{"compound": "GaB5P6", "space_group": "Cm", "method": "PET-OMAD-S (machine-learned potential)", "volume [Å^3/atom]": 13}
{"compound": "HfNbO4", "space_group": "P-4m2", "method": "SevenNet-l3i5 (machine-learned potential)", "volume [Å^3/atom]": 11}
{"compound": "Mo3Co5", "space_group": "R32", "method": "LDA", "volume [Å^3/atom]": 12}
{"compound": "V3S4", "space_group": "C2/m", "system": "spins ferromagnetic", "method": "GGA-PBE", "volume [Å^3/atom]": 16, "lab value": "V3S4 (C2/m): volume 15.62 Å³/atom (diffraction)"}